Compound; Symmetry; Case; Theory; Remark; Result; lab value
Hf1 O6 Sr2 Ti1; I4/m, #87; -; DFT (LDA); doubtful: it includes the strain energy of another functional's geometry; formation energy from the elements -3.79 eV atom⁻¹; -
Eu1 Ge2 Pd2; P4/nmm, #129; -0.75% biaxial strain in the (110) plane; PET-OMat-S (machine-learned potential); -; V/N 19.6 Å³ per atom; -
Al5 Hg1; P2/m, #10; -; DFT-r2SCAN; doubtful: the k-mesh, or the interpolation on it, may be too coarse; DOS near EF (about ±0.2 eV) 0.357 states/eV per atom; -
Mo2 N3 Ti1; P-3m1, #164; +6.75% shear strain between [0001] and [11-20]; DFT-PBE; -; "DOS near EF (about ±0.4 eV) 0.415 states/eV per atom; strain energy 35.68 meV per atom; shear stress τ 16.77 GPa"; -
tantalum phosphide (TaP); I41md, #109; -; DFT-PBE; -; bulk modulus B0 205 GPa; bulk modulus 225 GPa (synchrotron XRD in a diamond anvil cell)
Cr1 Mo3 N4; P2/m, #10; -; DFT-PBE; doubtful; DOS near EF (about ±0.2 eV) 0.524 states/eV per atom; -
FeCoO2; P4/mmm; +1.5% biaxial strain in the (001) plane; DFT-PBE; not the ground state; "DOS near EF (about ±0.2 eV) 0.857 states/eV per atom; mean carrier speed at the Fermi energy 1.393 10⁵ m/s; spin polarization ratio near the Fermi energy -86.84 %; largest on-site spin moment 3.505 μB"; -
Al5 B1 N8 Y2; P3m1, #156; at 6 GPa; DFT-PBE; -; CBM effective mass 0.37 mₑ; -